Simulation summary

compound & space group & system & functional & formation energy from the elements [eV per atom] & measured \\
\hline
orthorhombic GeMgRh$_{2}$ & Pnma & - & r2SCAN meta-GGA & -0.5 & - \\
antiperovskite CNi$_{3}$Zn & - & - & DFT (PBEsol) & -0.1 & - \\
tetragonal ErCu2Ge2 & I4/mmm, tetragonal & - & r2SCAN meta-GGA & -0.5 & - \\
monoclinic Cl$_{4}$GeSr & P2/c & - & vdW-DF-cx & -1.8 & - \\
RbAlSi & P4/nmm & - & r2SCAN meta-GGA & -0.1 & - \\
orthorhombic BrNbS & Imm2 & - & r2SCAN meta-GGA & -1.3 & - \\
LiTm2AsS2 & P63/mmc & - & r2SCAN meta-GGA & -2.0 & - \\
tetragonal BaGdSb & I4/mmm & - & DFT (PBE) & -0.9 & - \\
trigonal F$_{6}$I$_{2}$Na$_{3}$Ta & P$\bar{3}$ & - & r2SCAN+rVV10 & -2.8 & - \\
orthorhombic Bi$_{2}$Ra$_{2}$Zn & Ibam & - & r2SCAN+rVV10 & -0.8 & - \\
PbAuSe3 & I4/mcm & - & r2SCAN+rVV10 & -0.2 & - \\
monoclinic BClO$_{3}$Si & P2$_{1}$ & - & r2SCAN+rVV10 & -2.5 & - \\
cubic AlPtTa & F$\bar{4}$3m & - & r2SCAN meta-GGA & -0.8 & - \\
tetragonal HfTa$_{4}$C$_{5}$ (tetratantalum hafnium pentacarbide) & I4/m & - & r2SCAN meta-GGA & -0.8 & - \\
orthorhombic CrO$_{5}$Ti & Cmc2$_{1}$ & - & r2SCAN+rVV10 & -2.4 & - \\
OsBe & Pm-3m & - & r2SCAN meta-GGA & 0.0 & - \\
orthorhombic Al$_{3}$BO$_{6}$ & Pmn2$_{1}$ & - & r2SCAN meta-GGA & -3.1 & - \\
tetragonal NdNi2As2 & I4/mmm, tetragonal & - & r2SCAN meta-GGA & -0.9 & - \\
monoclinic Nb$_{2}$O$_{13}$Se$_{2}$Te & C2 & - & HSE06+D3 & -1.4 & - \\
L12 Pt$_{3}$Zn & - & - & DFT (PBE) & -0.3 & - \\
rhombohedral KLuO$_{2}$ & R$\bar{3}$m & - & r2SCAN meta-GGA & -3.0 & - \\
rhombohedral CP$_{2}$Ti$_{2}$ & R$\bar{3}$m & - & r2SCAN meta-GGA & -0.8 & - \\
Tl2Pt2O7 & Fd-3m & - & r2SCAN+rVV10 & -0.9 & - \\
trigonal O$_{7}$S$_{2}$Sn & P3 & - & r2SCAN meta-GGA & -1.4 & - \\
cubic ErYRu2 & Fm-3m, cubic & - & r2SCAN meta-GGA & -0.4 & - \\
L12 Pt$_{3}$Y & Pm$\bar{3}$m & - & DFT (PBE) & -1.0 & formation enthalpy -347.6 kJ/mol (direct synthesis calorimetry) \\
monoclinic NpO$_{3}$ (neptunium(VI) oxide) & C2/c & - & r2SCAN meta-GGA & -3.0 & - \\
tetragonal CuNTeTh & P4/nmm & - & r2SCAN+rVV10 & -1.3 & - \\
monoclinic BiHf$_{2}$ & C2/m & spin-unpolarized & r2SCAN+rVV10 & -0.2 & - \\
monoclinic CoIrK$_{2}$S$_{4}$ & C2/m & spin-unpolarized & r2SCAN+rVV10 & -0.8 & - \\
hexagonal AuBaPd & P6$_{3}$/mmc & - & r2SCAN+rVV10 & -0.6 & - \\
hexagonal BiCaCu & P6$_{3}$/mmc & - & DFT (PBE) & -0.5 & - \\